DFT results

- ZnGa2ON2 (Cmc21): HSE06 calculated least direct gap 2.86 eV, density 5.94 g/cm³, energy above competing phases 20 meV/atom
- cubic Ca<sub>2</sub>Si (111): r2SCAN surface energy 0.55 J/m2
- tetragonal GeRu<sub>2</sub>Ti (P4/mmm): Boltzmann equation in r2SCAN (remark: without scattering by electrons; metallic, and in good metals electrons carry most of the heat; the lattice part leaves out scattering by electrons, so may be too high) ratio of the best direction's lattice thermal conductivity to the worst's at 300 K by the Boltzmann equation in r2SCAN 1.43, lattice thermal conductivity in its worst direction at 300 K by the Boltzmann equation in r2SCAN 12.75 W/(m K), mean lattice thermal conductivity in r2SCAN at 300 K 16.4 W/(m K); vs measured: GeRu2Ti (Fm-3m): thermal conductivity = 11.2 W/(m K) (polycrystal, 300 K, less the electrons' part, PPMS thermal transport)
- monoclinic As<sub>2</sub>SeTe<sub>2</sub> (P2<sub>1</sub>/c), temperature: 300: Boltzmann equation in PET-MAD, on a structure that the potential relaxed and DFT didn't share of the lattice thermal conductivity that is tunnelling between modes at 300 K by the Boltzmann equation in a learned potential 4.76 %, share of the heat-carrying phonons' scattering that is by four-phonon collisions at 300 K by the Boltzmann equation in a learned potential 7.8 %, free path beyond which half of the heat is carried at 300 K by the Boltzmann equation in a learned potential 20.6 nm, lattice thermal conductivity along a at 300 K by the Boltzmann equation in a learned potential 2.31 W/(m K), lattice thermal conductivity along b at 300 K by the Boltzmann equation in a learned potential 0.46 W/(m K), lattice thermal conductivity along c at 300 K by the Boltzmann equation in a learned potential 1.36 W/(m K)
- monoclinic Ge<sub>2</sub>O<sub>6</sub>Ti (C2/c): r2SCAN volume 12.9 Å³/atom
- monoclinic IrP<sub>2</sub> (P2<sub>1</sub>/c): r2SCAN shear modulus 144 GPa, Young's modulus 351 GPa
- monoclinic GaNi<sub>6</sub>Sc<sub>2</sub> (C2/m): r2SCAN bulk modulus 155 GPa
- tetragonal O<sub>6</sub>RhSr<sub>2</sub>V (I4/m): r2SCAN formation energy -2.52 eV/atom
- rhombohedral AsGe<sub>2</sub>Si (R-3m): r2SCAN+D4 calculated band gap 0.08 eV
- monoclinic Cs<sub>2</sub>CuO<sub>4</sub>V (C2/m): r2SCAN+U shear modulus 7 GPa, Young's modulus 19 GPa
- Hf3Ti2SiO12 (I41/a), element: Ti: r2SCAN mean screening shift of Ti 2p3/2 1.90 eV
- triclinic Ca<sub>2</sub>O<sub>6</sub>ScTa (01-1) (P-1): r2SCAN surface energy 1.42 J/m2